Calculated properties

Calculations on Ag2BeSiO4 (I-4, No. 82) with DFT (r2SCAN) yield a formation energy from the elements of -1.9 eV/atom.

With DFT (r2SCAN), we obtain for TlCuHg2Te4 (I-4, No. 82) a formation energy from the elements of -0.2 eV/atom.

Calculations on LiH5TeO6 (P1, No. 1) with r2SCAN+rVV10 yield a formation energy from the elements of -1.2 eV/atom.

Calculations on LiV2Cl6 (P-31c, No. 163) with DFT (r2SCAN) yield a formation energy from the elements of -1.7 eV/atom.

Calculations on MgAlCrO4 spinel (Imma, No. 74) with DFT (r2SCAN) yield a formation energy from the elements of -2.9 eV/atom.

With r2SCAN0, we obtain for elpasolite Cs2NaLaCl6 (Fm-3m, No. 225) a formation energy from the elements of -2.5 eV/atom. In the lab, it shows a formation enthalpy of -2391 kJ/mol (ideal cryolite (elpasolite), cubic, single crystal, 298 K, solution calorimetry with thermochemical cycle).

With r2SCAN+rVV10, we obtain for AlCrO3 (R32, No. 155) a formation energy from the elements of -2.9 eV/atom.

Calculations on K2NiI6 (P4/mnc, No. 128) with r2SCAN+rVV10 yield a formation energy from the elements of -0.8 eV/atom.

With DFT (r2SCAN), we obtain for MnPdSi (P-62m, No. 189) a formation energy from the elements of -0.5 eV/atom.

Calculations on Hg4CdO5 (C2) with r2SCAN+rVV10 yield a formation energy from the elements of -0.6 eV/atom.

Calculations on KFe2SbO5 (P2/c, No. 13) with r2SCAN+U yield a formation energy from the elements of -1.7 eV/atom.

Calculations on Li3MgCuSn2 (R3m, No. 160) with DFT (r2SCAN) yield a formation energy from the elements of -0.3 eV/atom.

With r2SCAN+rVV10, we obtain for CuZr2S4 (Fd-3m, No. 227) a formation energy from the elements of -1.6 eV/atom.

Calculations on Cu6InO8Cl (Fm-3m, No. 225) with DFT (r2SCAN) yield a formation energy from the elements of -1.0 eV/atom.

With r2SCAN+U, we obtain for Li7CuFe2O10 (P-1, No. 2) a formation energy from the elements of -1.7 eV/atom.

With r2SCANh, we obtain for Na2GeOSe2 (Cmc2_1, No. 36) a formation energy from the elements of -1.3 eV/atom.

Calculations on CoFeAlO4 (Imma, No. 74) with r2SCAN+U yield a formation energy from the elements of -2.2 eV/atom.

Calculations on LiCaAuSn (F-43m, No. 216) with DFT (PBE) yield a formation energy from the elements of -0.6 eV/atom.

With r2SCAN+U, we obtain for CoMnF6 (P4/mmm, No. 123) a formation energy from the elements of -2.4 eV/atom.

Calculations on RbKCeTaO5 (P4/nmm) with DFT (r2SCAN) yield a formation energy from the elements of -2.9 eV/atom.

With DFT (r2SCAN), we obtain for K2PtAs2 (Cmcm, No. 63) a formation energy from the elements of -0.4 eV/atom.

With DFT (r2SCAN), we obtain for MgBeSi2N4 (Pmn2_1, No. 31) a formation energy from the elements of -1.3 eV/atom.

With r2SCAN+rVV10, we obtain for BaBi2S4 (R-3m) a formation energy from the elements of -0.9 eV/atom.

With r2SCAN+U, we obtain for Cd2Ni3O5 (R-3m, No. 166) a formation energy from the elements of -1.2 eV/atom.

With DFT (r2SCAN), we obtain for Mn4Co2NiPd (P4/mmm) a formation energy from the elements of -0.2 eV/atom.

With DFT (r2SCAN), we obtain for Ti3W2C3N2 (I4/mmm, No. 139) a formation energy from the elements of -0.9 eV/atom.

Calculations on PbAlB2O5F (Pmn2_1, No. 31) with DFT (r2SCAN) yield a formation energy from the elements of -2.6 eV/atom.

With DFT (r2SCAN), we obtain for LuNi2Bi (F-43m, No. 216) a formation energy from the elements of 0.1 eV/atom.

With DFT (PBE), we obtain for HB3O5 (P2_1, No. 4) a formation energy from the elements of -2.0 eV/atom.

With DFT (r2SCAN), we obtain for ordered Rb0.5Li0.5OsO3 (P6_3/mmc, No. 194) a formation energy from the elements of -1.4 eV/atom.

With DFT (r2SCAN), we obtain for ScTaBe2B2 (P-3m1, No. 164) a formation energy from the elements of -0.5 eV/atom.

Calculations on SrCaSc2O5 (C2/m, No. 12) with DFT (PBE) yield a formation energy from the elements of -3.2 eV/atom.